Simulation summary

With HSE06, we obtain for cubic zinc telluride (+1.5% strain along [111], no Poisson relaxation) a calculated minimum vertical band gap of 2.135 eV. When unstrained ZnTe (F-43m) is measured, the band gap is 2.26 eV (298 K). Calculations on orthorhombic Au$_{2}$CdHfSe$_{2}$Te$_{2}$ [Fmm2, No. 42] (lattice fixed to that of Ag$_{2}$CdHfSe$_{2}$Te$_{2}$) with rev-vdW-DF2 yield a calculated minimum vertical band gap of 0.567 eV. Calculations on β-indium monoselenide (+1% [1$\bar{1}$00] uniaxial strain) with r2SCAN+D3(BJ) yield a calculated minimum vertical band gap of 0.802 eV. As measured, InSe (P63/mmc) has a band gap of 1.34 eV (as the energy of the lowest free exciton, at 17 K, by optical absorption, on a single crystal). With HSE06, we obtain for tetragonal HfSnSi$_{2}$O$_{8}$ [I$\bar{4}$m2, No. 119] a calculated minimum vertical band gap of 4.849 eV. With sX-LDA, we obtain for orthorhombic NaBiTi$_{2}$O$_{6}$ (sodium bismuth titanate) [Imm2, No. 44] (lattice fixed to that of NaBiHf$_{2}$O$_{6}$) a calculated minimum vertical band gap of 4.256 eV. When unstrained Bi0.5Na0.5TiO3 (rhombohedral perovskite, R3c) is measured, the band gap is 3.3 eV. With evGW0@r2SCAN, we obtain for monoclinic In$_{3}$AlP$_{4}$ [Pm, No. 6] a calculated minimum vertical band gap of 2.043 eV. As measured, In3AlP4 (alloy, P63mc) has a band gap of 2.05 eV (nanostructure, 300 K, cathodoluminescence). Calculations on delafossite CuAlO2 [R-3m] with DD-RSH-CAM yield a calculated minimum vertical band gap of 5.303 eV. Calculations on orthorhombic Mg$_{2}$PtO$_{4}$ [Imma, No. 74] with HSE12 yield a calculated minimum vertical band gap of 3.440 eV.